Computed values

Ca2Rh3Zn in R-3m was studied in r2SCAN, where its B0 equals 115 GPa. Within r2SCAN, Al₅Fe₉La₆ in I4/mcm, #140 is found to have a B0 of 60 GPa. ThY₅N₄ in C2/m, #12 was studied in r2SCAN, where its B0 equals 114 GPa. YMoN3 in C2/c was studied in r2SCAN, where its B0 equals 60 GPa. Within r2SCAN, LaSi3N5 in P212121 is found to have a B0 of 178 GPa. Within PBEsol, Ni₅Si₂ in Cccm, #66 is found to have a B0 of 222 GPa. Within r2SCAN, WC-type NbN is found to have a B0 of 332 GPa. Experimentally, NbN (hexagonal epsilon-NbN, P63/mmc) has a bulk modulus of 360 GPa (powder, synchrotron XRD in diamond-anvil cell). Within r2SCAN+U, W₁₆CuSr₇O₄₈ in P1, #1 is found to have a B0 of 83 GPa.